Calculated properties

Formula & Symmetry & System & Theory & Remark & Result & experimental value \\
\hline
Zn2H3(BF4) & Pmn21 & - & r2SCAN+rVV10 & - & volume 11.7 Å³/atom & - \\
K₂Li₂Be₃F₁₀ & P2/c, no. 13 & - & r2SCAN+rVV10 & - & net moment 0.00 μB/atom & - \\
Rb₂PtSe₂ & Immm, no. 71 & - & r2SCAN+rVV10 & - & net moment 0.00 μB/atom & - \\
TiSnO₃ & P3̄1m, no. 162 & gap: HSE06 & the Bethe-Salpeter equation (on r2SCAN's bands, from HSE06's gap) & - & photon energy of the first bright exciton (counted from HSE06's gap) 2.66 eV & - \\
wurtsalt ZnZrN2 & P3m1 & - & a switching path (energies and Berry phases in r2SCAN) & - & ideal switching field 30.7 MV/cm & - \\
KBH₄ & R3m, no. 160 & - & HSE06 & - & calculated least direct gap 7.39 eV & - \\
RbBiF₄ & P4/mmm, no. 123 & - & r2SCAN, averaged at 300 K & - & mean hole mass 4.84 mₑ & - \\
CaRu₂P₂ & I4/mmm, no. 139 & - & r²SCAN & - & net moment 0.00 μB/atom & - \\
Li₂PtH₄ & I4/mmm, no. 139 & - & r²SCAN & - & energy of formation -0.48 eV/atom & - \\
NaCl-type YbS & - & - & HSE06 & - & calculated least direct gap 1.24 eV; density 7.33 g/cm³ & density 7.38 g/cm³ \\
MgTiN₂ & R3̄m, no. 166 & - & r²SCAN & - & energy of formation -1.56 eV/atom & - \\
La₃O₄Br & R3̄m, no. 166 & - & r²SCAN & - & energy of formation -3.53 eV/atom & - \\
TlInCl₂ & Amm2, no. 38 & - & HSE06 with spin-orbit coupling & - & band gap with spin-orbit coupling in HSE06 1.77 eV; spin splitting at the valence edge in HSE06 12 meV; spin splitting at the conduction edge in HSE06 334 meV; valley splitting of the valence edge in HSE06 12 meV; excess of the least direct gap over the band gap with spin-orbit coupling in HSE06 0.25 eV & - \\
PtCuB & Fdd2, no. 43 & - & r²SCAN & - & net moment 0.00 μB/atom & - \\
LaNi5Sb3 & Pmm2 & - & r²SCAN & - & energy of formation -0.41 eV/atom & - \\
CsTlI₃ & Cmcm, no. 63 & - & r2SCAN+rVV10 & - & width of the clear window above the lowest plasmon 0.02 eV; width of the hyperbolic range of photon energy 0.36 eV; chroma C* 13; lightness L* 52; redness a* 4; yellowness b* 12 & - \\
KLiZnS₂ & P3m1, no. 156 & - & evGW0 & - & calculated band gap 3.94 eV & - \\
α-BiTaO₄ & - & - & HSE06 & - & energy of formation -2.26 eV/atom & - \\
PaTc2Si2 & I4/mmm & - & r²SCAN & the magnetic order is undecided & net moment 0.09 μB/atom & - \\
InAl2P3 & Imm2 & - & r2SCAN+rVV10 & - & density-of-states mass of the electrons 0.50 mₑ; electron mass in the lightest direction 0.26 mₑ; electron mass in the heaviest direction 0.58 mₑ; electrons' distance to the next band at their edge 0.75 eV; density-of-states mass of the holes 0.98 mₑ; hole mass in the lightest direction 0.22 mₑ & - \\
BiThO₃(IO₃) & Pbca, no. 61 & - & r2SCAN+D4 & - & volume 14.7 Å³/atom & - \\
Rb₂Ge₂O₅ & Cc, no. 9 & - & HSE06 & - & calculated least direct gap 4.70 eV & - \\
Co₃Al₂Si₄ & P3̄m1, no. 164 & - & r²SCAN & - & energy of formation -0.35 eV/atom & - \\
SrIn₂O₄ & Fd3̄m, no. 227 & - & DD-r2SCANH with spin-orbit coupling & - & calculated band gap 4.46 eV & SrIn2O4 (tunnel structure, Pnma): band gap 3.6 eV \\
K₂Ge₃O₇ & C2/c, no. 15 & gap: G0W0 & the Bethe-Salpeter equation (on r2SCAN's bands) & - & binding energy of the lowest singlet exciton by the Bethe-Salpeter equation 1.048 eV; height of the first bright exciton above the lowest singlet 47 meV; separation of the lowest singlet from the first that isn't dark 47 meV; total oscillator strength of the first bright exciton 0.67 per nm³; best-polarised oscillator strength of the first bright exciton 2.0 per nm³; height of the lowest singlet exciton above the lowest triplet 228.4 meV & - \\
K₂CdGe₂F₁₂ & P4̄, no. 81 & gap: G0W0, wavelength: 193, thickness: 500 & G0W0 from r2SCAN & - & calculated band gap by G0W0 to which the spectrum is moved 10.13 eV & - \\
BaLa₂Te₄ & P2/m, no. 10 & - & r²SCAN & - & electronic permittivity by r2SCAN 6.23 & - \\
Nb₂BeN & Cmcm, no. 63 & - & r²SCAN & - & density 7.31 g/cm³; energy above competing phases 117 meV/atom; cohesive energy 6.09 eV/atom; states at Fermi level 0.31 per eV per atom & - \\
Li4CaSn4Te7 & P-3m1 & - & r2SCAN+rVV10 & - & calculated band gap 0.85 eV & - \\
NaSbF₄ & P2/c, no. 13 & - & DD-r2SCANH with spin-orbit coupling & - & excess of the least direct gap over the band gap by DD-r2SCANH 0.00 eV & - \\
Li₂SrZrF₈ & I4̄, no. 82 & - & r²SCAN & - & density 3.92 g/cm³; energy above competing phases 4 meV/atom; cohesive energy 5.31 eV/atom & - \\
LiOH & P4/nmm, no. 129 & - & r²SCAN & - & highest vibration at Γ, without the longitudinal shift 3844 cm⁻¹; frequency of the strongest infrared line 372 cm⁻¹; share of the strongest infrared line in the strength of all 45 %; strength of the strongest infrared line 445 km/mol per formula unit; strength per volume of all the infrared lines 37.53 km/mol per Å³ & highest zone-centre phonon 3678 cm⁻¹ (powder, infrared absorption) \\